| Formula | Symmetry | System | Theory | Mean atomic volume [Å3/atom] | experiment |
|---|---|---|---|---|---|
| TaMo2CrN4 | P-6m2 | - | MACE-MPA-0 (machine-learned potential) | 9.9 | - |
| Mo6PbS8 | R-3 | - | SevenNet-0 (machine-learned potential) | 19.2 | volume 18.63 Å³/atom (diffraction) |
| zinc-blende mercury telluride | - | +2.4% uniaxial strain parallel to [001] | MACE-MPA-0+D3(BJ) (machine-learned potential) | 35.5 | unstrained HgTe (F-43m): volume 33.50 Å³/atom (diffraction) |
| Mg2Zn4SSe5 | P3m1 | - | LDA | 22.9 | - |
| RuCuAl4 | P4/nmm | -2% isotropic strain within the (001) plane | PET-OMat-S (machine-learned potential) | 16.3 | - |
| BaSrRu2O6 | Imm2 | - | GGA-PBEsol | 12.3 | - |
| ordered Ta0.5Nb0.5P | Imm2 | Imm2-type order, 17% pairs of dissimilar atoms | r²SCAN | 15.8 | - |
| Cs2AgAsCl6 | P4/mmm | - | GGA-PBE | 30.5 | - |
| Mg5In | R32 | - | PW91 | 23.0 | - |
| Sr2TiSnO6 | I4/m | -3% isotropic strain within the (100) plane | MACE-MPA-0 (machine-learned potential) | 12.4 | - |
| Ti2ZrNbGe2Si6 | C222 | - | r²SCAN | 15.2 | - |
| K2PdPbO4 | I-4m2 | - | SevenNet-0 (machine-learned potential) | 16.0 | - |